Simulation summary

SevenNet-l3i5+D3(BJ) (machine-learned potential) gives Ga$_{4}$Te$_{2}$SeS (Pm, monoclinic) a volume per atom of 27.1 Å³ per atom.

vdW-DF-cx predicts that Cu2HgSnSSe3 (Cm) (-0.5% uniaxial strain along [001]) has a volume per atom of 24.4 Å³ per atom.

DFT-PBEsol predicts that Fe3TlCd2 (P4/mmm) has a volume per atom of 16.0 Å³ per atom.

Measurements on SnO2 (P42/mnm) find a volume of 11.91 Å³/atom (diffraction). DFT-HSE06 gives SnO2 (I-42d) a volume per atom of 23.3 Å³ per atom.

DFT-r2SCAN gives MoCu$_{5}$ (P$\bar{6}$2m, hexagonal) a volume per atom of 12.2 Å³ per atom.

DFT-r2SCAN gives V$_{2}$CO (P6$_{3}$/mmc, hexagonal) a volume per atom of 9.1 Å³ per atom.

DFT-HSE06 gives Al$_{5}$P$_{2}$AsSb$_{2}$ (R3m, rhombohedral) (ordered, space group R3m, 14% unlike pairs) a volume per atom of 24.3 Å³ per atom.

DFT-r2SCAN predicts that TiRhPdGa (F$\bar{4}$3m, cubic) has a volume per atom of 14.6 Å³ per atom.

DFT-r2SCAN predicts that Ni$_{3}$Pd$_{2}$Cu (P$\bar{3}$m1, trigonal) (at 3 GPa) has a volume per atom of 12.3 Å³ per atom.

In experiments on NiSe (P63/mmc), the volume is 15.51 Å³/atom (diffraction). PET-OMat-S (machine-learned potential) predicts that hexagonal NiSe (P63/mmc) has a volume per atom of 15.4 Å³ per atom.

DFT-PBEsol predicts that Hf$_{4}$C$_{2}$AsSe (P$\bar{6}$m2, hexagonal) (biaxial ε$_{∥}$ = -2.25%, (0001) plane) has a volume per atom of 15.1 Å³ per atom.

DFT-PBEsol gives CuMg$_{5}$ (P4/mmm, tetragonal) a volume per atom of 20.0 Å³ per atom.